crystal	space group	measured	functional	remark	result
Eu<sub>2</sub>O<sub>2</sub>(SO<sub>4</sub>)	C2/c	-	optB86b-vdW	-	Eu spin moment 6.04 μ_B; O spin moment 0.25 μ_B
orthorhombic perovskite NdScO<sub>3</sub>	-	-	RPBE	-	orientation-averaged shear modulus G 76.4 GPa; aggregate Young's modulus 195 GPa; isotropic Poisson's ratio 0.277; C<sub>11</sub> 256 GPa; C<sub>12</sub> 98.6 GPa; C<sub>13</sub> 104 GPa
TiCoSn	F-43m	volume 18.08 Å³/atom (diffraction)	rev-vdW-DF2	-	V/N 17.2 Å3/atom
rutile TiO<sub>2</sub>	-	bulk modulus 206 GPa (rutile)	r2SCAN0	-	B<sub>0</sub> 259 GPa
Ba<sub>2</sub>ZnSi<sub>2</sub>O<sub>7</sub>	C2/c	-	r2SCAN+rVV10	-	crystal cohesive energy 6.02 eV per atom
O'3-NaNiO<sub>2</sub>	-	-	PBE+U	in its own antiferromagnetic order	net magnetization 0.00 μ_B/atom
matlockite-type PbBrF	-	a = 4.18, c = 7.59 Å	r2SCAN+rVV10	-	lattice parameter along the a axis 4.170 Å; unit-cell parameter c 7.556 Å
Zn<sub>2</sub>Te<sub>3</sub>O<sub>8</sub>	C2/c	a = 12.681, b = 5.2, c = 11.786 Å (single crystal, single-crystal X-ray diffraction, on the paper's own axes)	PBE+D3	-	lattice parameter along the a axis 12.641 Å; b lattice parameter 5.227 Å; unit-cell parameter c 11.825 Å; lattice angle β 99.68 °